Hf$_2$ZnN (space group P6$_3$/mmc, hexagonal), at 3 GPa by LDA -> calculated VBM–CBM gap 0.00 eV
scheelite CaWO$_4$ by DSH -> calculated VBM–CBM gap 7.37 eV
PbLaS$_2$F (space group P4/nmm, tetragonal) by optPBE-vdW -> calculated VBM–CBM gap 0.20 eV
YLi$_4$Ag (space group F$\bar{4}$3m, cubic) by r2SCAN+D3(BJ) -> calculated VBM–CBM gap 0.00 eV
Bi2WO6 (space group Aea2), -2.25% uniaxial strain along [010] by r2SCAN (remark: doubtful: two programs disagree under PBEsol) -> calculated VBM–CBM gap 2.50 eV
PbZnSn$_2$Se$_4$ (space group Pmmm, orthorhombic) by r2SCAN -> calculated VBM–CBM gap 0.00 eV
HfTi3Si2C6 (space group P3m1) by HSE06 -> calculated VBM–CBM gap 1.44 eV
HfSeH$_2$ (space group Pmn2$_1$, orthorhombic), +2% uniaxial strain along [100], other dimensions held by LDA -> calculated VBM–CBM gap 0.00 eV
MgCN$_2$ (space group P6$_3$/mmc, hexagonal), at 4.5 GPa by HSE06 -> calculated VBM–CBM gap 4.87 eV
SrWO4 (space group I41/a), on the lattice of BaWO4 by DD-PBE0 -> calculated VBM–CBM gap 7.59 eV
full-Heusler TiRu$_2$Si by HSE06 -> calculated VBM–CBM gap 0.76 eV [measured: band gap 0.24 eV (polycrystal)]
TaPtGa (space group F-43m) by HSE06 -> calculated VBM–CBM gap 1.64 eV
Li$_2$AgAuTiS$_4$ (space group I222, orthorhombic) by DD-r2SCANH -> calculated VBM–CBM gap 2.51 eV
RuRh2 (space group P-3m1) by HISS -> calculated VBM–CBM gap 0.00 eV
Rb$_2$AsCl$_5$ (space group I4mm, tetragonal) by HSE06 -> calculated VBM–CBM gap 4.15 eV
Ni3PdIn4 (space group Im-3m) by SCAN -> calculated VBM–CBM gap 0.00 eV
CaSc$_2$B$_2$O$_7$ (space group R32, rhombohedral), at 2 GPa by TPSS -> calculated VBM–CBM gap 5.01 eV
WHfSe$_3$Te (space group P3m1, trigonal), on the lattice of WTiSe3Te by r2SCAN+rVV10 -> calculated VBM–CBM gap 0.00 eV
rhombohedral BaTiO$_3$ (space group R3m, rhombohedral), at 10 GPa by SCAN0 -> calculated VBM–CBM gap 4.40 eV [measured: BaTiO3 (perovskite): band gap 3.2 eV (approximate, undoped)]
CdHg2Se2Te (space group Cmc21) by LDA -> calculated VBM–CBM gap 0.00 eV
Zr$_8$AgAuIn$_2$ (space group C2/m, monoclinic) by PBEsol -> calculated VBM–CBM gap 0.00 eV
ordered Cs$_{0.75}$K$_{0.25}$Au (space group Pm$\bar{3}$m, cubic), on the lattice of Cs3RbAu4 by HSE06 -> calculated VBM–CBM gap 2.16 eV
NbNi$_5$ (space group Cmmm, orthorhombic) by HSE06 -> calculated VBM–CBM gap 0.00 eV
ScMnRh$_2$ (space group P4/mmm, tetragonal) by PBEsol+DMFT -> calculated VBM–CBM gap 0.00 eV
NaO$_3$ (space group P2$_1$, monoclinic), -1% uniaxial strain along [001] by r2SCAN -> calculated VBM–CBM gap 0.00 eV
Hf$_2$TiSiC$_4$ (space group P3m1, trigonal) by rSCAN -> calculated VBM–CBM gap 1.08 eV
BaBiO$_2$Br (space group I4mm, tetragonal) by r2SCAN -> calculated VBM–CBM gap 2.27 eV
SrRuTeO$_6$ (space group P312, trigonal) by HSE06 -> calculated VBM–CBM gap 1.90 eV
Mg$_2$Zn$_3$S$_4$Te (space group R3m, rhombohedral), +0.75% biaxial strain in the (0001) plane by HSE06 -> calculated VBM–CBM gap 1.19 eV
Ta$_3$NbW$_2$Ru$_2$ (space group Pmm2, orthorhombic) by r2SCAN+rVV10 -> calculated VBM–CBM gap 0.00 eV
Cd$_2$Sc$_3$InO$_8$ (space group R$\bar{3}$m, rhombohedral), -3.6% biaxial strain in the (0001) plane by PBEsol -> calculated VBM–CBM gap 2.44 eV
GaAl$_3$P$_2$Bi$_2$ (space group R3m, rhombohedral), -1.5% biaxial strain in the (0001) plane by r2SCAN+SOC -> calculated VBM–CBM gap 0.00 eV